## HfPtSn (F-43m)
PET-OMat-S (machine-learned potential) results
volume: 21.6 Å³ per atom
measured: volume = 20.94 Å³/atom (diffraction)

## PtIr3 (P2/m, #10)
DFT (PBE) results
energy of formation: 0.28 eV per atom

## NbWHf2Ge8 (Pmmm, #47)
DFT (PBEsol) results
volume: 16.4 Å³ per atom

## BaCaF4 (R-3m, #166), biaxial ε_∥ = +0.75%, (11-20) plane
DFT (PBEsol) results
volume: 16.5 Å³ per atom